Computed values

r2SCAN+U shifted to the HSE06 gap gives V4TiMnO12 (space group C2) a n(589 nm) at 34° from c of 2.24, a RI at 589 nm (vibration direction 16° from a) of 2.35 and a refractive index along the b axis at 589 nm of 2.36.
r2SCAN+rVV10 shifted to the HSE06 gap gives Tl3ZnBr5 (space group I4/mcm) a refractive index at 589 nm (E ⊥ c) of 2.30 and an index of refraction along c at a wavelength of 589 nm of 2.25.
r2SCAN shifted to the HSE06 gap predicts that NaAu(SO4)2 (space group P21/c) has a refractive index at 589 nm for light polarized nearly perpendicular to the ab plane of 1.62, a refractive index along the b axis at 589 nm of 1.98 and a RI at 589 nm (vibration direction 9° from a) of 2.01.
r2SCAN+rVV10 shifted to the HSE06 gap predicts that PuBr4 (space group C2/m) has a RI at 589 nm (vibration direction 42° from a) of 2.33, a n(589 nm) at 33° from c of 2.72 and a refractive index along the b axis at 589 nm of 2.70.
r2SCAN shifted to the HSE06 gap predicts that NpMgSr2O6 (space group P21/c) has a refractive index along the b axis at 589 nm of 1.99, a n(589 nm) at 15° from c of 1.99 and a RI at 589 nm (vibration direction 20° from a) of 2.01.
r2SCAN+rVV10 shifted to the HSE06 gap gives C9H15NO8 (space group P21) a n(589 nm) at 18° from c of 1.64, a refractive index along the b axis at 589 nm of 1.66 and a RI at 589 nm (vibration direction 23° from a) of 1.70.
r2SCAN+U+rVV10 shifted to the HSE06 gap predicts that VO3H2 (space group C2/c) has a refractive index at 589 nm for light polarized almost perpendicular to the bc plane of 1.85, a n(589 nm) at 10° from c of 1.88 and a refractive index along the b axis at 589 nm of 2.27. In the lab, VO3H2 (C2/c) shows a refractive index of 1.9 (duttonite, at 589 nm, mineral optical data).
r2SCAN+U shifted to the HSE06 gap gives V4MgO10 (space group P-1) an index of refraction at 589 nm along a principal axis tilted 45° from b of 1.95, a refractive index at 589 nm for light polarized in a second direction, also 45° from b of 2.05 and a n(589 nm) at 36° from c of 2.23.
r2SCAN+rVV10 shifted to the HSE06 gap gives Li2Cs3I5 (space group Imm2) a n (E ∥ a, λ = 589 nm) of 1.88, a refractive index along the b axis at 589 nm of 1.88 and an index of refraction along c at a wavelength of 589 nm of 1.89.
r2SCAN shifted to the HSE06 gap predicts that CsTlRuF6 (space group Imm2) has a n (E ∥ a, λ = 589 nm) of 1.62, a refractive index along the b axis at 589 nm of 1.62 and an index of refraction along c at a wavelength of 589 nm of 1.63.
r2SCAN+rVV10 shifted to the HSE06 gap gives C14H14ClNO6 (space group P-1) an index of refraction at 589 nm along a principal axis tilted 46° from b of 1.54, a RI at 589 nm (vibration direction 36° from a) of 1.85 and a n(589 nm) at 25° from c of 2.05.
r2SCAN shifted to the HSE06 gap predicts that Bi2AgSe3F (space group P21/m) has a refractive index along the b axis at 589 nm of 4.30, a RI at 589 nm (vibration direction 47° from a) of 4.32 and a n(589 nm) at 32° from c of 5.65.
r2SCAN+rVV10 shifted to the HSE06 gap gives KGeBrF2 (space group P21/m) a refractive index at 589 nm for light polarized nearly perpendicular to the ab plane of 1.63, a refractive index along the b axis at 589 nm of 1.70 and a RI at 589 nm (vibration direction 4° from a) of 2.05.
r2SCAN+rVV10 shifted to the HSE06 gap predicts that C6H13NO4 (space group P2/c) has a refractive index along the b axis at 589 nm of 1.49, a n(589 nm) at 16° from c of 1.54 and a RI at 589 nm (vibration direction 18° from a) of 1.58.
r2SCAN+rVV10 shifted to the HSE06 gap gives NpBaLiSe3 (space group Cmcm) a n (E ∥ a, λ = 589 nm) of 2.77, a refractive index along the b axis at 589 nm of 2.55 and an index of refraction along c at a wavelength of 589 nm of 2.67.
r2SCAN+rVV10 shifted to the HSE06 gap predicts that AlAg2AsSe4 (space group I-4) has a refractive index at 589 nm (E ⊥ c) of 4.06 and an index of refraction along c at a wavelength of 589 nm of 3.70.
r2SCAN shifted to the HSE06 gap gives Hf(SeO3)2 (space group P21/c) a n(589 nm) at 9° from c of 1.77, a refractive index along the b axis at 589 nm of 1.90 and a refractive index at 589 nm for light polarized almost perpendicular to the bc plane of 1.93.
r2SCAN shifted to the HSE06 gap predicts that montebrasite (LiAlPO5H) has a n(589 nm) at 29° from c of 1.61, an index of refraction at 589 nm along a principal axis tilted 16° from b of 1.61 and a RI at 589 nm (vibration direction 22° from a) of 1.63.
r2SCAN+rVV10 shifted to the HSE06 gap predicts that C15H12Br2N2O3 (space group Cc) has a RI at 589 nm (vibration direction 16° from a) of 1.62, a n(589 nm) at 20° from c of 2.02 and a refractive index along the b axis at 589 nm of 2.28.
r2SCAN shifted to the HSE06 gap gives Gd2(CN2)NCl (space group Cmmm) a n (E ∥ a, λ = 589 nm) of 2.27, a refractive index along the b axis at 589 nm of 2.35 and an index of refraction along c at a wavelength of 589 nm of 2.21.
r2SCAN shifted to the HSE06 gap gives CdTaO3F (space group P21/m) a RI at 589 nm (vibration direction 8° from a) of 1.86, a refractive index along the b axis at 589 nm of 1.90 and a refractive index at 589 nm for light polarized nearly perpendicular to the ab plane of 1.99.
r2SCAN+rVV10 shifted to the HSE06 gap predicts that AuInSe2 (space group P42/m) has a refractive index at 589 nm (E ⊥ c) of 2.63 and an index of refraction along c at a wavelength of 589 nm of 2.66.
r2SCAN shifted to the HSE06 gap gives AlScMgO4 (space group R3m) a refractive index at 589 nm (E ⊥ c) of 1.85 and an index of refraction along c at a wavelength of 589 nm of 1.78. In the lab, AlScMgO4 (R-3m) shows a refractive index of 1.8148 (at 1690 nm, in the basal plane, Mueller-matrix ellipsometry) and a refractive index of 1.7489 (at 1690 nm, along c, Mueller-matrix ellipsometry).
r2SCAN shifted to the HSE06 gap predicts that Cu2CaO2 (space group I41/amd) has a refractive index at 589 nm (E ⊥ c) of 2.50 and an index of refraction along c at a wavelength of 589 nm of 2.37.
r2SCAN+rVV10 shifted to the HSE06 gap predicts that InMgTlCl6 (space group P-31c) has a refractive index at 589 nm (E ⊥ c) of 1.83 and an index of refraction along c at a wavelength of 589 nm of 1.84.
r2SCAN+rVV10 shifted to the HSE06 gap predicts that C14H18Cl2N2Pt (space group P21/c) has a RI at 589 nm (vibration direction 3° from a) of 1.67, a refractive index along the b axis at 589 nm of 1.91 and a refractive index at 589 nm for light polarized nearly perpendicular to the ab plane of 1.99.
r2SCAN+U shifted to the HSE06 gap predicts that SrFe12O19 (space group P63/mmc) has a refractive index at 589 nm (E ⊥ c) of 2.44 and an index of refraction along c at a wavelength of 589 nm of 2.35.
r2SCAN+rVV10 shifted to the HSE06 gap gives MoWZrO8 (space group P3m1) a refractive index at 589 nm (E ⊥ c) of 2.05 and an index of refraction along c at a wavelength of 589 nm of 2.09.
r2SCAN+rVV10 shifted to the HSE06 gap predicts that Ba4AsSe2I (space group P2/m) has a n(589 nm) at 47° from c of 2.48, a refractive index along the b axis at 589 nm of 2.51 and a RI at 589 nm (vibration direction 28° from a) of 2.68.
r2SCAN shifted to the HSE06 gap predicts that BiYSr2O6 (space group R-3) has a refractive index at 589 nm (E ⊥ c) of 2.02 and an index of refraction along c at a wavelength of 589 nm of 2.00.
r2SCAN+U shifted to the HSE06 gap predicts that HfNiZnO4 (space group Imma) has a n (E ∥ a, λ = 589 nm) of 2.00, a refractive index along the b axis at 589 nm of 2.06 and an index of refraction along c at a wavelength of 589 nm of 2.05.
r2SCAN+rVV10 shifted to the HSE06 gap gives YSr2CsBr8 (space group P2/m) a n(589 nm) at 25° from c of 1.75, a RI at 589 nm (vibration direction 25° from a) of 1.78 and a refractive index along the b axis at 589 nm of 1.78.